Simulation summary

trigonal thallous sulfide (Tl2S) [P-3m1] by r2SCAN+rVV10 => volume 30.0 Å³ per atom [experiment: volume 28.71 Å³/atom (diffraction)]
tetragonal K4Ba4Bi4HfSn3O24 [I-42m] by r2SCAN => energy of formation -2.00 eV per atom